Calculated properties

crystal	space group	system	functional	remark	formation energy [eV/atom]	experiment
PtBa2Si	R3m	-	SevenNet-0 (machine-learned potential)	-	-0.83	-
Mn2Hf	P6_3/mmc	-	SevenNet-0 (machine-learned potential)	-	-0.27	formation enthalpy -61 kJ/mol (give or take 0.021, by direct synthesis calorimetry)
Pt2TiTa2Se10	Cm	2D sheet, 1 layer	r²SCAN+D3(BJ)	-	-0.67	-
Sn2W2Te3S5	P1	-	BEEF-vdW	doubtful: it includes the strain energy of another functional's geometry	-0.17	-
PtSn3S8	P-3m1	-	PET-MAD-S 1.6+D3(BJ) (machine-learned potential)	-	-0.59	-
MnP-type NiSi	-	-	r²SCAN	-	-0.48	formation enthalpy -86.3 kJ/mol
Ni4Co2Zr	I4/mmm	-	PBEsol	-	-0.22	-
Ga3In3Fe2Sc8	I4/mmm	-	PET-OMat-S (machine-learned potential)	-	-0.42	-